First-principles data

| crystal | symmetry | case | lab value | functional | calculated band gap [eV] |
|---|---|---|---|---|---|
| Zn₄CdMg₃Se₈ | P3m1, trigonal | - | - | revPBE+D3(BJ) | 1.41 |
| MgInAlO4 | R3m | (11-20) surface, 4.9 Å film | - | DFT-PBEsol | 1.73 |
| Ni₂CoSi₆ | I4/mmm, tetragonal | (100)-oriented surface, 7.6 Å thick film | - | DFT-PBE | 0.00 |
| Co | - | (10-10) film, about 11 Å thick, with Rh for the outermost Co | - | DFT-PBEsol | 0.00 |
| rhombohedral CrCl3 | R-3 | - | optical gap 1.76 eV (single crystal, low-temperature absorbance) | vdW-DF-cx | 1.59 |
| Zn₂Cd₂MgTe₅ | R3m, rhombohedral | (11-20)-oriented surface, 8.9 Å thick film | - | hybrid DFT (HSE06) | 2.55 |
| InScO₃ | R32, rhombohedral | - | - | DFT-PBE | 2.92 |
| Zn₂BeS₂Se | Imm2, orthorhombic | (010)-oriented surface, 5.6 Å thick film | - | PBE0@PBE | 3.98 |